Computed values

With HSE06, we obtain for Nb2TiVS8 (niobium titanium vanadium sulfide) in Cm a calculated E_gap of 0.00 eV.
With PBE+U, we obtain for NaLiMn3O6 (sodium lithium manganese oxide) in C2 a calculated E_gap of 0.98 eV.
With GW (G₀W₀@PBE), we obtain for Zr3SiO8 in R-3m a calculated E_gap of 4.12 eV.
Calculations on Ir2GeSi2 in I4/mmm (+1.5% biaxial strain in the (001) plane) with PBEsol yield a calculated E_gap of 0.00 eV.
As measured, unstrained ZrO2 (phase not stated) has a band gap of 5.6 eV (nominal reported gap). Calculations on polar orthorhombic ZrO2 (+1.2% uniaxial strain along [100]) with r2SCAN yield a calculated E_gap of 4.36 eV.
Calculations on In3Ga2AlN6 (indium gallium aluminum nitride) in Cm with HSE06@PBE yield a calculated E_gap of 1.54 eV.
Calculations on Ba2LaNbS6 (barium lanthanum niobium sulfide) in C2/m with HSE06@PBE yield a calculated E_gap of 1.86 eV.
Calculations on Bi2TeSe in P3m1 (+0.75% biaxial strain in the (0001) plane) with revPBE+D3(BJ) (remark: doubtful: the gap is so narrow that the bands may be crossed or inverted) yield a calculated E_gap of 0.14 eV.
With r2SCAN, we obtain for elpasolite AlNaK2F6 (-2% biaxial strain in the (111) plane) a calculated E_gap of 8.36 eV.
When GeS0.25Se0.75 (alloy, Pnma) is measured, the band gap is 1.27 eV (nanostructure, diffuse reflectance). With GW (G₀W₀@PBE), we obtain for Ge4SSe3 in Pm (-3% biaxial strain in the (001) plane) a calculated E_gap of 0.28 eV.
Calculations on Ca3Hg2 in P4/mbm with PBE+D3(BJ) yield a calculated E_gap of 0.00 eV.
Calculations on Sn3GeSi2N8 in Pm (+1.6% biaxial strain in the (010) plane) with PBE0@PBE yield a calculated E_gap of 2.85 eV.
When SiO2 (P42/mnm) is measured, the optical gap is 8.75 eV (single crystal, 290 K, optical absorption threshold). Calculations on stishovite (SiO2) in P4_2/mnm with HSEsol yield a calculated E_gap of 7.45 eV.
Calculations on Pt2Si3 (platinum silicide) in P6_3/mmc with r2SCAN+SOC yield a calculated E_gap of 0.00 eV.
Calculations on Sr2HfZrO6 in Pmm2 with HSE06@PBE yield a calculated E_gap of 5.42 eV.
When unstrained Nb4AlC3 (Ti4AlN3 type, P63/mmc) is measured, the band gap is 0 eV (metallic, no gap). Calculations on Nb4AlC3 in P63/mmc (+2.4% shear strain between [1-100] and [11-20]) with PBE yield a calculated E_gap of 0.00 eV.
Calculations on NiTe (nickel telluride) in P6_3/mmc (on the lattice of PdTe) with LDA yield a calculated E_gap of 0.00 eV.
Measurements on unstrained Pd3Fe (Pm-3m) find a band gap of 0 eV (a metal, no gap). Calculations on L12 Pd3Fe (+2.4% biaxial strain in the (110) plane, other dimensions held) with PBE yield a calculated E_gap of 0.00 eV.
With r2SCAN+rVV10, we obtain for MgGeSe2 in P4mm a calculated E_gap of 0.18 eV.
Experiment gives unstrained BiSCl (SbSI type, Pnma) a band gap of 1.89 eV. With r2SCAN+rVV10, we obtain for demicheleite-(Cl) (BiSCl) in Pnma (-4.5% uniaxial strain along [010]) a calculated E_gap of 2.26 eV.
With PBE, we obtain for InGa2N3 in Cmc21 (-1.5% uniaxial strain along [100]) a calculated E_gap of 0.88 eV.
With rSCAN, we obtain for HfNbCr2Mo4 intermetallic in P4/mmm (on the lattice of HfNbW2Mo4) a calculated E_gap of 0.00 eV.
With rev-vdW-DF2, we obtain for CrSSe in P3m1 (-4.5% biaxial strain in the (0001) plane, other dimensions held) a calculated E_gap of 0.00 eV.
Calculations on HfSiC2 in R3m with TPSS yield a calculated E_gap of 1.23 eV.